MnCoNi₂ (space group #47); PBEsol; average volume per atom: 11 Å^3/atom
GaAl (space group #166), +3% (101̄0) biaxial strain; PBE; average volume per atom: 18 Å^3/atom
Mn₃AlC (space group #221), ε_[110] = -2.4%, uniaxial; MACE-MPA-0 (machine-learned potential); average volume per atom: 11 Å^3/atom
Sb2SSeI2 (space group Pmn21); PBE+D3(BJ); lattice parameter a: 4.082 Å; length of lattice vector b: 8.547 Å; length of lattice vector c: 10.25 Å; ρ_calc: 5.651 g/cm^3; mean nearest-neighbour distance: 2.764 Å; minimum first-shell distance around I: 3.125 Å
KLaRu₂O₆ (space group #123), ε_[001] = -2.4%, uniaxial; PBE; density of states within about 0.2 eV of the Fermi energy: 0.595 states/eV per atom; elastic strain energy: 4.380 meV atom⁻¹; uniaxial tensile stress (negative in compression): -5.362 GPa
β-zinc pyrovanadate, ε_[100] = -3.6%, uniaxial; PBEsol (remark: doubtful); hole effective mass (harmonic mean over directions): 3.001 m₀
Hg₄Zn₄S₇Se (space group #156); PET-OMat-S (machine-learned potential); ΔE_f: -0.4 eV atom⁻¹
Ta₆GeSi (space group #200); r2SCAN+rVV10; density of states within about 0.2 eV of the Fermi energy: 0.988 states/eV per atom
TaW₃S₇Te (space group #8); r2SCAN+rVV10 (remark: doubtful: it includes the strain energy of another functional's geometry); ΔE_f: -0.9 eV atom⁻¹
Ga₄As₃P (space group #8), -3% (001) biaxial strain, out-of-plane dimension fixed; HSE06@PBE; theoretical band gap E_g: 1.6 eV; vs experiment: Ga4As3P (alloy, F-43m): band gap 1.72 eV (film, photoluminescence)
Co₂Ag₂AlP (space group #156); SevenNet-l3i5 (machine-learned potential); average volume per atom: 15 Å^3/atom
Ca2ZrPbO6 (space group P4/mmm); PBE; average volume per atom: 15 Å^3/atom
MgTiO3 (space group Pm-3m); MACE-MPA-0+D3(BJ) (machine-learned potential); longitudinal wave velocity of the polycrystalline aggregate: 8.723 km s⁻¹; shear sound speed (polycrystalline): 4.539 km s⁻¹; Debye temperature Θ_D from the average sound velocity: 676.4 K; vs experiment: MgTiO3 (R-3): Debye temperature 687 K (from elastic constants, from the density and sound velocities measured by Liebermann); MgTiO3 (ilmenite structure, R-3): longitudinal speed of sound 8.38 km/s (polycrystal), transverse speed of sound 4.49 km/s (polycrystal)
Ga₂NP (space group #156), ε_[112̄0] = -1.5%, uniaxial; PBE; average volume per atom: 16 Å^3/atom
gray As (space group R-3m), at 2 GPa, started as C2/m; PET-OMat-S (machine-learned potential) (remark: doubtful: it includes the strain energy of another functional's geometry); enthalpy relative to the Cmce phase: -44.46 meV atom⁻¹
Al₂AsSb (space group #115), ε_[100] = -3%, uniaxial; SevenNet-l3i5 (machine-learned potential); average volume per atom: 27 Å^3/atom
WMoRu₅Ir (space group #38); PBEsol; average volume per atom: 14 Å^3/atom
GaAl2B3N6 (space group Cm), -0.75% uniaxial strain along [010]; vdW-DF-C09; average volume per atom: 9 Å^3/atom
GeBi2Ga2Te7 (space group P-3m1); rVV10; density of states within about 0.4 eV of the Fermi energy: 0.373 states/eV per atom
WSiC2 (space group R3m); PBEsol (remark: without LO-TO splitting); highest optical phonon frequency at Γ: 781 cm⁻¹
Cs₃AuSe (space group #194); PET-OMAD-S (machine-learned potential); average volume per atom: 53 Å^3/atom
Ge₃C₅ (space group #8), at 6 gigapascals; GFN1-xTB (tight binding); average volume per atom: 12 Å^3/atom
FeNiO2 (space group C2/m); PBE; ΔE_f: -0.7 eV atom⁻¹
Ga₃ScO₆ (space group #146); PBEsol; ΔE_f: -2.4 eV atom⁻¹
YScIn₂N₄ (space group #47), ε_[001] = +3%, uniaxial; PBEsol; average volume per atom: 13 Å^3/atom
LaPdFeGe2 (space group F222), -2.4% biaxial strain in the (001) plane, other dimensions held; r2SCAN; density of states within about 0.4 eV of the Fermi energy: 0.558 states/eV per atom; maximum local spin moment: 2.717 μB
NbTi₄N₅ (space group #166); r2SCAN+SOC; density of states within about 0.2 eV of the Fermi energy: 0.430 states/eV per atom
LiCuIn₂Te₄ (space group #82), +2% (001) biaxial strain; PBEsol; lattice parameter a: 6.379 Å; length of lattice vector c: 12.31 Å; ρ_calc: 5.375 g/cm^3; mean nearest-neighbour distance: 2.653 Å; minimum first-shell distance around Te: 2.572 Å; d_max from Te to its first coordination shell: 2.828 Å
Zn₈S₅Se₃ (space group #156), ε_[11̄00] = +2%, uniaxial; Stillinger-Weber (force field); elastic strain energy: 2.175 meV atom⁻¹; uniaxial tensile stress (negative in compression): 1.688 GPa
pyrite-type tin(IV) oxide (space group #205); PBE (remark: doubtful); hole effective mass (harmonic mean over directions): 2.759 m₀
rocksalt barium monosulfide; PBE; G_VRH: 24.44 GPa; E_Hill: 61.38 GPa; C11: 90.32 GPa; C12: 17.73 GPa; C44: 18.66 GPa
HgZnSeTe (space group #160); PBE0; theoretical direct gap E_g,dir: 1.114 eV